Computed values

compound  space group  system  method  remark  result  lab value
lead ruthenium oxide (PbRuO3)  No. 11  -  PBEsol  -  calculated band gap 0.4 eV  -
Ga4BAs2Sb3  No. 44  -  SevenNet-0+D3(BJ) (machine-learned potential)  -  shear modulus (Hill average) 18.62 GPa; Young's modulus (Hill average) 50.61 GPa; Poisson's ratio (Hill average) 0.359; Vickers hardness (empirical estimate) 2.812 GPa; longitudinal speed of sound in a polycrystal 3.846 km/s; transverse speed of sound in a polycrystal 1.805 km/s  -
ordered Mg0.4Cd0.4Zn0.2Te  No. 44  -  PET-OMat-S (machine-learned potential)  -  lowest optical phonon at the zone centre (negative if imaginary) 29.22 cm⁻¹  -
SbAs5S3Se6  No. 8  -  vdW-DF-cx  -  hole mass (harmonic mean over directions) 0.353 m_e  -
C6F4I2  No. 14  under biaxial strain of -2% in the (001) plane  PET-MAD-S 1.6+D3(BJ) (machine-learned potential)  -  volume 18 Å³ per atom  unstrained C6F4I2 (P21/c): volume 17.39 Å³/atom (180 K, diffraction)
NbCo6Ti5 intermetallic  No. 65  4 GPa  PBEsol  -  net magnetic moment 0.4 μB per atom  -
ordered Mg0.5Cd0.5S  No. 156  under biaxial strain of -1% in the (10-10) plane  GLLB-SC  -  mean electron effective mass 0.24 electron masses  -
ordered Pd2In0.5Ga2.5  No. 8  -  PET-OMat-S (machine-learned potential)  -  volume 18 Å³ per atom  -
C4H4I2ZnN2  No. 74  -  sX-LDA  -  mean electron effective mass 1.36 electron masses  -
tantalum tungsten boride (Ta3WB4)  No. 6  -  PBEsol  -  volume 11 Å³ per atom  -
ordered MgS0.6Se0.4  No. 8  -  SevenNet-0 (machine-learned potential)  -  shear modulus (Hill average) 19.59 GPa; Young's modulus (Hill average) 52.02 GPa; Poisson's ratio (Hill average) 0.328; longitudinal speed of sound in a polycrystal 5.491 km/s; transverse speed of sound in a polycrystal 2.780 km/s; elastic Debye temperature 319.0 K  -
MnAuLi intermetallic  No. 107  -  rSCAN  -  density of states within about 0.2 eV of the Fermi level 0.312 states/eV per atom; mean Fermi velocity 7.034 10⁵ m/s; spin polarisation near the Fermi level -13.78 %; largest spin moment on one atom 3.991 μB  -
MnB2GeO6  R-3  spins alternating (10-10) planes  PBEsol  -  volume 9 Å³ per atom  -
YHfPt6 intermetallic  No. 65  Cmmm-type ordering  BEEF-vdW  doubtful: it includes the strain energy of another functional's geometry  formation energy -1.0 eV per atom  -
Zr3Ru2Pt  P4/mmm  +3% biaxial strain in the (001) plane  r²SCAN  -  strain normal to the (001) plane -4.617 %  -
C6H2F4O2  No. 14  -  r2SCAN+D3(BJ)  -  mean electron effective mass 0.62 electron masses  -
scandium germanide (Sc5Ge3)  No. 193  under biaxial strain of +1.5% in the (0001) plane  r²SCAN  doubtful: the average over energy may be far from the value at the Fermi level itself, and can even change the other way  density of states within about 0.4 eV of the Fermi level 0.611 states/eV per atom  -
CaYLi2Sn2 intermetallic  No. 164  -  r²SCAN  -  lattice constant a 4.768 Å; lattice constant c 7.433 Å; density 4.315 g/cm³; mean distance to the nearest neighbour 2.943 Å  -
ordered Ba1.5Sr1.5Sn0.5Ge1.5Pb  No. 5  -  optB86b-vdW  -  calculated band gap 0.0 eV  -
SbTeSe3  No. 11  -  OFR2  -  reflectance at 589 nm 40.44 %; refractive index at 589 nm 2.901; extinction coefficient at 589 nm 2.065; refractive index at 193 nm 1.130; extinction coefficient at 193 nm 1.513  -
COTe  No. 160  -  AFQMC  -  cohesive energy 4.321 eV/atom  -
Ti2Pt3 intermetallic  No. 63  +1.6% strain applied along the [001] axis  MEAM (force field)  -  energy relative to the unstrained cell 3.018 meV/atom; uniaxial stress, positive in tension 3.845 GPa  -
Nb3CrAl2B2  P3m1  -  PET-OMat-S (machine-learned potential)  -  volume 15 Å³ per atom  -
strontium magnesium iron oxide (Sr3MgFe2O9)  No. 156  -  PET-OMat-S (machine-learned potential)  -  volume 12 Å³ per atom  -
Li3AgCl4  R3m  -  PBEsol  -  bulk modulus 27 GPa  -
scandium platinum antimonide (ScPt5Sb)  No. 123  +2.4% strain applied along the [100] axis  r²SCAN  -  volume 17 Å³ per atom  -
Ga2B6N5P3  No. 156  -  GFN1-xTB (tight binding)  -  hole mass (harmonic mean over directions) 0.423 m_e  -
NiCuAl2 intermetallic  No. 123  under biaxial strain of +2% in the (001) plane  optB88-vdW  -  density of states within about 0.2 eV of the Fermi level 0.247 states/eV per atom; mean Fermi velocity 9.158 10⁵ m/s; energy relative to the unstrained cell 4.827 meV/atom; mean in-plane stress, positive in tension 3.078 GPa  -
francium chromium sulfide (FrCrS2)  No. 166  AFM ↑↑↓↓  HSE06  -  calculated band gap 2.2 eV  -
NpGa3 intermetallic  No. 123  +2.25% strain along the [110] axis, no transverse cell relaxation  PBEsol  not the ground state  mean distance to the nearest neighbour 2.957 Å; shortest distance from Np to its first shell of neighbours 2.957 Å; longest distance from Np to its first shell of neighbours 3.023 Å  -
Co3Ni5Sn4  P3m1  -  SevenNet-l3i5 (machine-learned potential)  -  volume 14 Å³ per atom  -
potassium lead fluoride (KPbF3)  No. 221  -  TPSS  without LO-TO splitting  highest zone-center phonon frequency 192 cm⁻¹  -